Simulation summary

tetragonal Ta8Ge3C (space group P422) | MACE-MPA-0 (machine-learned potential) | elastic constant C44: 96.81 GPa | Poisson's ratio (Hill average): 0.317 | longitudinal speed of sound in a polycrystal: 4.881 km/s | transverse speed of sound in a polycrystal: 2.525 km/s | elastic Debye temperature: 333.9 K
cadmium tin phosphide chalcopyrite, strained +1.5% in shear between [110] and [001] | HISS | calculated smallest direct gap: 1.644 eV | energy relative to the unstrained cell: 0.859 meV/atom | shear stress: 0.733 GPa [experimental value: unstrained CdSnP2 (chalcopyrite, I-42d): band gap 1.17 eV (298 K, direct)]
rhombohedral HfZrSiP (space group R3m) | DFT-PBEsol | density of states within about 0.2 eV of the Fermi level: 0.724 states/eV per atom | mean Fermi velocity: 3.264 10⁵ m/s | shear modulus (Hill average): 42.56 GPa | Young's modulus (Hill average): 115.3 GPa | elastic constant C11: 148.0 GPa | elastic constant C12: 108.2 GPa
rock-salt cesium fluoride (space group Fm-3m) | DFT-r2SCAN | shear modulus (Hill average): 10.84 GPa | Young's modulus (Hill average): 28.59 GPa | elastic constant C11: 52.56 GPa | elastic constant C12: 13.03 GPa | elastic constant C44: 7.09 GPa | Poisson's ratio (Hill average): 0.318 [experimental value: shear modulus 9.61 GPa (NaCl structure, polycrystal, 298 K, Voigt-Reuss-Hill average of single-crystal constants, from single-crystal elastic constants), Young's modulus 25.41 GPa (NaCl structure, polycrystal, 298 K, Voigt-Reuss-Hill average of single-crystal constants, from single-crystal elastic constants), C11 44.06 GPa (NaCl structure), C12 13.8 GPa (NaCl structure, single crystal, 298 K, adiabatic, ultrasonic), C44 7.03 GPa (NaCl structure), Poisson's ratio 0.323 (NaCl structure, polycrystal, 298 K, Voigt-Reuss-Hill average of single-crystal constants, from single-crystal elastic constants)]
tetragonal ZrCu2Ga2 (space group I4/mmm) | MACE-MPA-0 (machine-learned potential) | bulk modulus: 118 GPa
tetragonal PrAgO (space group P4/nmm) | MACE-MPA-0 (machine-learned potential) | shear modulus (Hill average): 27.83 GPa | Young's modulus (Hill average): 72.99 GPa | elastic constant C11: 107.9 GPa | elastic constant C12: 49.46 GPa | elastic constant C13: 42.97 GPa | elastic constant C33: 95.24 GPa
monoclinic Hg4Te3Se (space group Pm) | HSE12s+SOC | calculated band gap: 0.8 eV
triclinic In2IClBr4 (space group P1) | r2SCAN+rVV10 (remark: doubtful) | hole mass (harmonic mean over directions): 1.531 m_e
orthorhombic Rb3ClBr2 (space group Immm) | vdW-DF2 | volume: 41 Å³/atom
tetragonal RuRh2Ag (space group P4/mmm) | MACE-MPA-0 (machine-learned potential) | shear modulus (Hill average): 86.40 GPa | Young's modulus (Hill average): 224.2 GPa | elastic constant C11: 369.3 GPa | elastic constant C12: 77.66 GPa | elastic constant C13: 133.1 GPa | elastic constant C33: 245.5 GPa
orthorhombic Ti2Cr (space group Cmcm), pressure: 4 GPa | DFT-r2SCAN | lowest optical phonon at the zone centre (negative if imaginary): 118.0 cm⁻¹
tetragonal CaLa2InO (space group P4/mmm) | SG4 | density of states within about 0.4 eV of the Fermi level: 0.552 states/eV per atom
hexagonal Zr3PtPd2Al3 (space group P-62m) | DFT-PBEsol | bulk modulus: 152 GPa
tetragonal Zr2MnFeRu4 (space group I4/mmm) | DFT-PBEsol | lowest optical phonon at the zone centre (negative if imaginary): 100.6 cm⁻¹
monoclinic YScCu2Te4 (space group P2/m) | optB88-vdW (remark: without LO-TO splitting) | highest zone-center phonon: 209 cm-1
rock-salt tantalum carbide (space group Fm-3m), uniaxially strained by -1.5% along [111] | LAK | volume: 11 Å³/atom [experimental value: unstrained TaC (Fm-3m): volume 11.04 Å³/atom (diffraction)]